| Formula | Space group | Functional | Result | lab value |
|---|---|---|---|---|
| USb2 | P4/nmm, tetragonal | PBEsol+SOC | density of states within about 0.4 eV of the Fermi level 1.640 states/eV per atom; largest spin moment on one atom 1.412 μB; largest orbital moment on one atom, in size 2.453 μB | ordered moment = 1.9 μB (for U, at a low temperature, by neutron diffraction, on a single crystal) |
| Pd7NiB4 | Cm, monoclinic | DFT-HSE06 | density of states within about 0.4 eV of the Fermi level 0.211 states/eV per atom | - |